Computed values

Formula, Symmetry, Case, Theory, Result, lab value
Hg3Zn2Te5, Imm2, -, MACE-MPA-0 (machine-learned potential), volume 34.0 Å³ per atom, -
bcc molybdenum, -, "(110) surface, 8.9 Å thick layer", PBE+rVV10L, work function 4.74 eV, work function = 4.95 eV ((110) face)